Calculated properties

According to DFT-r2SCAN, Mn1 Ni1 Si2 in P2$_1$/m has a shear modulus of elasticity of 83 GPa and a modulus of elasticity in tension of 209 GPa.
According to DFT-r2SCAN, Cu2B2Se3S in C2 has a shear modulus of elasticity of 57 GPa and a modulus of elasticity in tension of 144 GPa.
According to DFT-r2SCAN, O1 Ru1 Zr3 in Cmcm has a magnetization M of 0.00 Bohr magnetons per atom.
According to DFT-r2SCAN, Cu2 Hg1 S2 Se2 Si1 in C2 has a V/N of 20.8 Å3/atom.
According to r2SCAN+rVV10, Bi2 O2 Ra5 in P4/mmm has a theoretical density of 7.88 g cm⁻³, a ΔE vs. competing phases of 41 meV/atom and an E$_{coh}$ per atom of 3.89 eV per atom.
According to diffusion Monte Carlo on cohesion (with LDA's fixed nodes, against r2SCAN), BaZrSi3O9 in P-6c2 has a diffusion Monte Carlo correction to the cohesive energy of -0.02 eV per atom.
According to derived from diffusion Monte Carlo on cohesion (with LDA's fixed nodes) and from the RPA on formation and cohesion (on r2SCAN's orbitals), Al1 Ba4 O8 Sb1 in Cmmm has a cohesive-energy deficit in the random-phase approximation (RPA) of 0.18 eV per atom.
At the DFT-r2SCAN level, aeschynite-type YCrWO$_6$ shows a formation energy of -2.88 eV per atom.
According to r2SCAN+U, inverse spinel lithium tetrafluoronickelate(II) in P4$_1$22 has a V/N of 10.1 Å3/atom.
At the DFT-r2SCAN level, the Mn1 Pd6 Zn5(131) surface in Cmmm shows an E$_{vac}$ − E$_F$ of 4.23 eV.
According to DFT-r2SCAN, C15 LaRu2 in Fd-3m has a formation energy of -0.10 eV per atom.
According to DFT-r2SCAN, cubic strontium nickelate has a tensile strain at maximum stress of 16 % and a [100] ideal tensile strength of 14.53 GPa.
At the DFT-r2SCAN level, the (11-20) surface of Cu3In in P63/mmc shows an E$_{vac}$ − E$_F$ of 4.33 eV.
In experiments on B1 Rb1 S2 (R-3c), the volume is 26.48 Å³/atom (diffraction). At the the RPA on the volume (on r2SCAN's orbitals) level, B1 Rb1 S2 in R$\bar{3}$c shows a RPA atomic volume of 26.48 Å3/atom.
At the DFT-r2SCAN level, Ca2Ir6B in Fm-3m shows a bulk modulus B$_0$ of 215 GPa.
At the DFT-r2SCAN level, the Ca1 Ga3 Ru2(110) surface in Cmcm shows an E$_{vac}$ − E$_F$ of 3.87 eV.
According to DFT-r2SCAN, Cd1 Cu2 Ge1 Se2 Te2 in C2 has a V/N of 25.8 Å3/atom.
In the lab, Rb3TlF6 (I4/mmm) shows a volume of 20.11 Å³/atom (diffraction). At the DFT-r2SCAN level, Rb3TlF6 in I4/mmm shows a V/N of 22.6 Å3/atom.
According to DFT-r2SCAN, K1 Se3 Tl1 in P2$_1$/c has a formation energy of -0.60 eV per atom.
At the derived from ABINIT (r2SCAN) and from the RPA on the volume (on r2SCAN's orbitals) level, Ge3 Li4 in Immm shows a RPA-induced shrinkage of 1.8 %.
At the DFT-r2SCAN level, Na2Al2TeS3 in C2 shows a shear modulus of elasticity of 15 GPa and a modulus of elasticity in tension of 38 GPa.
At the r2SCAN+U level, Fe1 Na2 O3 Rb1 in Pnma shows a bulk modulus B$_0$ of 59 GPa.
At the DFT-HSE06 level, Ca3 Cr2 La1 O12 Ti2 in P1 shows a theoretical density of 4.87 g cm⁻³ and a ΔE vs. competing phases of 23 meV/atom.
At the derived from our DFT code (r2SCAN) and from the RPA on formation and cohesion (on r2SCAN's orbitals) level, Ta3Ge in I-4 shows a formation energy difference (RPA − DFT) of 0.00 eV per atom.
At the DFT-r2SCAN level, Ti2TaMo2 in R-3m (species: F2, start: crystal) shows an exothermicity of the F$_2$ uptake reaction of 9.89 eV per molecule and a first-step F$_2$ uptake by mass of 7.1 %.
At the DFT-r2SCAN level, the Os1 Y3(101) surface in Pnma shows a specific surface energy of 1.18 J m⁻².
At the DFT-r2SCAN level, Bi2 Mn1 Zr6 in P$\bar{6}$2m shows a theoretical density of 8.30 g cm⁻³, a ΔE vs. competing phases of -25 meV/atom, an E$_{coh}$ per atom of 5.00 eV per atom and a DOS at E$_F$ of 0.55 per eV per atom.
According to DFT-r2SCAN, MgTi4Co5 in R-3m (no spin) has a V/N of 12.9 Å3/atom.
According to DFT-r2SCAN, B1 K1 Mg1 O3 in P2$_1$3 has a magnetization M of 0.00 Bohr magnetons per atom.
Measurements on Fe1 Rh2 Sn1 (I4/mmm) find a saturation moment per atom of 0.925 μB. According to DFT-r2SCAN, Fe1 Rh2 Sn1 in I4/mmm has a site magnetic moment (max.) of 3.38 Bohr magnetons, a saturation magnetic polarisation J$_s$ of 0.81 T and an absolute value of the spin polarization at E$_F$ of 8 %.
At the DFT-r2SCAN level, Th2Al3Si in Pmm2 shows a theoretical density of 7.03 g cm⁻³, a ΔE vs. competing phases of 6 meV/atom, an E$_{coh}$ per atom of 5.10 eV per atom and a DOS at E$_F$ of 0.68 per eV per atom.
At the DFT-r2SCAN level, Ir2 Si1 Y2 in C2/c shows a formation energy of -1.04 eV per atom.